DFT results

| Compound | Symmetry | Method | E_form [eV/atom] | experimental value |
|---|---|---|---|---|
| SnS | P1 | r²SCAN | -0.5 | SnS (Pnma): formation enthalpy -100 kJ/mol |
| K2PbCl6 | P312 | r2SCAN+rVV10 | -1.5 | - |
| filled skutterudite SrOs4As12 | - | r²SCAN | -0.4 | - |
| LiCdVO4 | I-4 | r²SCAN | -2.2 | - |